We ran r2SCAN+rVV10 on Cu2Co2PtNi [No. 123] and found that its DOS within ~0.2 eV of EF is 0.708 states/eV per atom, its spin polarization ratio near the Fermi energy is -53.50 % and its largest single-site spin moment (m_max) is 2.023 Bohr magnetons.
When VAu4 [No. 87] is calculated with DFT (r2SCAN) (remark: not the ground state), the DOS within ~0.2 eV of EF is 0.585 states/eV per atom, the spin polarization ratio near the Fermi energy is 49.86 % and the largest single-site spin moment (m_max) is 2.233 Bohr magnetons. Experiment gives it an ordered moment of 1 μB (for V, pulsed-field magnetization).
When In2Al3N2Sb3 [No. 160] is calculated with DFT (LDA), the DOS within ~0.2 eV of EF is 0.261 states/eV per atom.
We ran DFT (r2SCAN) on Sr2PdCu [No. 160] (-2% equibiaxial strain in (11-20)) and found that its DOS within ~0.2 eV of EF is 0.642 states/eV per atom, its Fermi-surface average of vF is 4.873 10⁵ m/s, its strain energy Es is 4.007 meV per atom and its mean in-plane normal stress in the tension-positive convention is -0.984 GPa.
We ran DFT (PBEsol) on Sc2ZrGaC [No. 123] and found that its DOS within ~0.2 eV of EF is 0.393 states/eV per atom, its Hill-averaged shear modulus GH is 94.69 GPa, its VRH Young's modulus is 225.4 GPa, its elastic constant C11 is 265.8 GPa, its elastic constant C12 is 40.07 GPa and its elastic constant C13 is 42.42 GPa.
When HfTa2W3 [Cmm2] is calculated with optPBE-vdW, the DOS within ~0.2 eV of EF is 0.933 states/eV per atom.
We ran HISS+SOC on K2AuBr2Cl2 [No. 65] (-1.5% equibiaxial strain in (001)) and found that its DOS within ~0.2 eV of EF is 0.406 states/eV per atom, its strain energy Es is 1.248 meV per atom and its mean in-plane normal stress in the tension-positive convention is -0.486 GPa.
We ran DFT (LDA) on Mg4RhAu [P4/mmm] (on the lattice of Mg4RhCu) and found that its DOS within ~0.2 eV of EF is 0.255 states/eV per atom.
When PdNi3Si4 [No. 38] (+2% equibiaxial strain in (100)) is calculated with HSE12s, the DOS within ~0.2 eV of EF is 0.196 states/eV per atom.
When Nb2RuAg [No. 123] is calculated with DFT (LDA), the DOS within ~0.2 eV of EF is 0.792 states/eV per atom and the Fermi-surface average of vF is 4.890 10⁵ m/s.
We ran hybrid DFT (HSE06) on Ta3MoSi2C2 [P3m1] (on the lattice of Ta3MoGa2C2) and found that its DOS within ~0.2 eV of EF is 0.389 states/eV per atom.
We ran DFT (r2SCAN) on ordered Mo0.375W0.625 [No. 25] (constrained to the Nb3W5 lattice) and found that its DOS within ~0.2 eV of EF is 0.366 states/eV per atom.
When Sc6Ga2N [No. 225] (+1% equibiaxial strain in (001)) is calculated with DFT (LDA), the DOS within ~0.2 eV of EF is 0.863 states/eV per atom.
We ran DFT (PBEsol) on HfZrGeN [No. 187] and found that its DOS within ~0.2 eV of EF is 0.362 states/eV per atom, its Hill-averaged shear modulus GH is 83.36 GPa, its VRH Young's modulus is 215.8 GPa, its elastic constant C11 is 248.3 GPa, its elastic constant C12 is 118.1 GPa and its elastic constant C13 is 143.3 GPa.
We ran HISS+SOC on SrPtGe2 [R-3m] and found that its DOS within ~0.2 eV of EF is 0.250 states/eV per atom and its Fermi-surface average of vF is 8.534 10⁵ m/s.
When Sc3RuAg2 [P4/mmm] (on the lattice of Sc3RuPt2) is calculated with vdW-DF2, the DOS within ~0.2 eV of EF is 0.710 states/eV per atom.